At the MACE-MPA-0 (machine-learned potential) level, WFeIr2 (P4/mmm) shows an E_form of -0.20 eV per atom. According to HSE06+D3(BJ), PtSn2Nb2S10 (P-3m1) has a DOS within ~0.4 eV of EF of 0.205 states/eV per atom. At the HSE06 level, rhombohedral CuTePSe (R3m, No. 160) shows an E_form of 0.06 eV per atom. At the r2SCAN level, orthorhombic Sn3CGe2 (Imm2, No. 44) (under 6 GPa) shows an a-axis lattice constant of 3.953 angstrom, a b of 11.99 angstrom, a c-axis length of 5.635 angstrom, a theoretical density of 6.383 g cm⁻³, a mean nearest-neighbour distance of 2.311 angstrom and a first-shell ⟨d⟩ at the Sn site of 2.218 angstrom. At the HSE06 level, tetragonal Y2RuZnC (P4/mmm, No. 123) shows a bulk modulus B0 of 117 GPa. At the SevenNet-l3i5 (machine-learned potential) level, PdPt3Si8 (Pm-3m) shows a bulk modulus B0 of 157 GPa. According to rev-vdW-DF2, trigonal TaSn3S8 (P-3m1, No. 164) (-1.5% equibiaxial strain in (0001)) has a cell volume per atom of 21.7 A^3/atom. At the HSE06 level, monoclinic magnesium tungstate (+0.5% equibiaxial strain in (001)) shows a cell volume per atom of 11.0 A^3/atom. As measured, unstrained MgWO4 (P2/c) has a volume of 10.98 Å³/atom (diffraction). According to v2-sregTM, tetragonal CuSbAs2 (I-42d, No. 122) has a theoretical band gap of 0.00 eV. According to HSE06+BSE, SiAsH6F (R3m) has a binding energy of the first direct exciton of 1.112 eV, an energy of the lowest optically active exciton of 5.015 eV and a refractive index at λ = 589 nm from the Bethe–Salpeter equation of 1.773. According to HISS, orthorhombic YLu2Sc3Pd6 (Immm, No. 71) has a theoretical band gap of 0.00 eV. According to HSEsol, 1T-HfS2 (P-3m1) (remark: doubtful: it includes the strain energy of another functional's geometry) has a total-energy difference E − E_Fd-3m of -8.78 meV per atom.